Calculated properties

Crystal; Symmetry; System; Method; Remark; Calculated band gap Eg [eV]; observed
cubic Al4 Co1 Cu7 Mn4; P-43m, cubic; -; DFT-r2SCAN; -; 0.00; -
Ag2InSbSe4; I-4m2; +1% biaxial strain in the (001) plane, other dimensions held; DFT-r2SCAN; -; 0.00; -
tetragonal Cr1 N4 Ti4; I4/m, tetragonal; -; BEEF-vdW; -; 0.00; -
C2H6N4Se2; P21/c; +1% biaxial strain in the (001) plane; HSE06+D3(BJ); -; 2.11; -
triclinic C4H12F4O2S2Sn2; P-1, triclinic; at 1.5 GPa; HISS+SOC; -; 5.43; -
tetragonal Cl5 Cs2 Tl1; I4mm, tetragonal; -; B3PW91; -; 3.94; -
Ca2Ta2O7; Fd-3m; -1% biaxial strain in the (001) plane; DFT-HSE06; -; 3.76; -
tetragonal Ba3 In2 O6; I4/mmm, tetragonal; +0.75% uniaxial strain along [100]; DFT-HSE06; -; 2.09; unstrained Ba3 In2 O6 (tetragonal, I4/mmm): band gap = 2.8 eV (powder)
orthorhombic Al1 Pt2; Pnma, orthorhombic; -; MN12-SX; -; 0.00; -
triclinic C8H16N2O8S2; P-1, triclinic; -1.5% uniaxial strain along [001]; rVV10; doubtful: the cell isn't fully relaxed; 3.14; -
chalcopyrite ZnSnP2; I-42d; -; DFT-HSE06; -; 1.73; band gap = 1.45 eV (chalcopyrite)
monoclinic S4 Se2 Sn2 Zr1; C2/m, monoclinic; -1.5% biaxial strain in the (001) plane; rev-vdW-DF2; -; 0.26; -